First-principles data

DFT (PBE) run on ilmenite-type ZnSiO₃ [R3̄] finished: V/N = 9.4 Å³ per atom [measured: ZnSiO3 (C2/c): volume 11.05 Å³/atom (diffraction)]
hybrid DFT (HSE06) run on zinc-blende AlP finished: theoretical smallest direct gap = 4.042 eV [measured: smallest direct gap 3.62 eV (zincblende, 300 K, excitonic gap, photoluminescence)]
rev-vdW-DF2 run on ScGe₂SbTe₅ [P3m1], (0001) in-plane biaxial strain of -2% finished: V/N = 28.4 Å³ per atom
MS2 run on ordered Sn₀.₂₅Si₀.₂₅Ge₀.₅O₂ [P1̄], (001) in-plane biaxial strain of -0.5% finished: V/N = 9.6 Å³ per atom
DFT (PBEsol) run on SnSiO4 [P21/c], +1.2% biaxial strain in the (001) plane finished: effective mass of electrons = 0.28 m_e
DFT (PBE) run on RuIr₃Si₈ [C2/m], in the unit cell of RuCo₃Si₈ finished: D(E) averaged from about 0.4 eV below to about 0.4 eV above EF = 0.354 states/eV per atom
PET-OMat-S (machine-learned potential) run on CsSrCl₃ [P1] (remark: doubtful; without LO-TO splitting) finished: top zone-centre optical mode = 221 cm⁻¹
DFT (r2SCAN) run on TiSi₃O₈ [Immm] finished: V/N = 8.5 Å³ per atom
DFT-LDA run on LiPdGa₂ [P4/mmm], ordering with P4/mmm symmetry, 67% of pairs unlike (remark: doubtful: it includes the strain energy of another functional's geometry) finished: relative energy vs. Fm3̄m ordering = 86.16 meV atom⁻¹
DFT (PBE) run on HfZrGe2O8 [C2/m] finished: V/N = 11.4 Å³ per atom
DFT (PBE) run on GaAl₅P₆ [Cm] finished: V/N = 20.9 Å³ per atom
DFT (PBE) run on GeZrBi2Br2, sheet finished: ⟨dNN⟩ = 2.840 Å, separation of the outermost nuclei along the surface normal = 3.894 Å, lattice parameter a = 3.421 Å, unit-cell edge length b = 7.580 Å, mean distance d_avg of the 8 nearest atoms from the Ge site = 3.088 Å